DFT results

r²SCAN predicts that Ru3Rh (space group Pmmn) has a formation enthalpy of 0.0 eV/atom.
r²SCAN predicts that Ti2Pd9Pb (space group P4/mmm) has a bulk modulus of 174 GPa.
HSE predicts that Zn2Ta2O7 (zinc tantalum oxide) (space group No. 12) has a computed VBM–CBM gap of 5.2 eV.
r²SCAN+rVV10 predicts that brownmillerite-type Sr2In2O5 has a ρ of 5.79 g cm⁻³, an energy above the lowest-energy combination of other phases of 61 meV atom⁻¹ and a cohesive energy of 5.00 eV/atom.
r²SCAN predicts that a neutral S vacancy defect in pyrargyrite Ag3SbS3 (S-rich growth conditions) has an E_f of 1.6 eV.
r²SCAN predicts that MnPt4Cu3 (space group I4/mmm) has a bulk modulus of 204 GPa.
G₀W₀@r²SCAN gives K2P (space group R-3m) a minimum vertical band gap from one-shot GW with spin-orbit coupling of 1.02 eV and a computed Eg,dir − Eg (G0W0+SOC) of 0.13 eV.
r²SCAN gives Pt15WSe16 (platinum tungsten selenide) (space group No. 42) a magnetic moment per atom of 0.0 μ_B/atom.
r²SCAN gives the Ba-Zn-Ga compound Ba2ZnGa (space group No. 11) (remark: the magnetic order is undecided) a magnetic moment per atom of 0.1 μ_B/atom.
r²SCAN predicts that the Sc-Ru-Al compound Sc3Ru4Al (space group No. 229) has a ρ of 7.60 g cm⁻³, an energy above the lowest-energy combination of other phases of 11 meV atom⁻¹, a cohesive energy of 5.69 eV/atom and a DOS at the Fermi level of 0.95 per eV per atom.
r²SCAN+rVV10 gives HgPb3 (space group P4/mmm) a ρ of 11.95 g cm⁻³, an energy above the lowest-energy combination of other phases of 6 meV atom⁻¹, a cohesive energy of 2.51 eV/atom and a DOS at the Fermi level of 0.46 per eV per atom.
r²SCAN, against HSE06's band edges gives interstitial Cu in BaSn3O4 (barium tin oxide) (space group No. 190) a donor level below the CBM of 1.00 eV, a defect acceptor level above the valence band edge of 1.90 eV and a deepest defect level measured from the nearest band edge of 1.00 eV.
As measured, GdTaO4 (P2/c) has a volume of 12.61 Å³/atom (diffraction). r²SCAN predicts that M'-GdTaO4 has an atomic volume of 13 Å³ per atom.
r²SCAN gives the (110) surface of ZnInGaO4 (zinc indium gallium oxide) (space group No. 74) an E_surf of 1.1 J/m2.
the study of doping limits (r²SCAN+rVV10, against HSE06's band edges) predicts that Na2CN2 (space group C2/m) has an n-type Fermi-level limit below EC of 0.44 eV and a p-type doping limit relative to the valence band maximum of 1.08 eV.
r²SCAN+rVV10 predicts that MgCoOS (space group P63mc) has a modulus of rigidity (G) of 28 GPa and an elastic modulus of 75 GPa.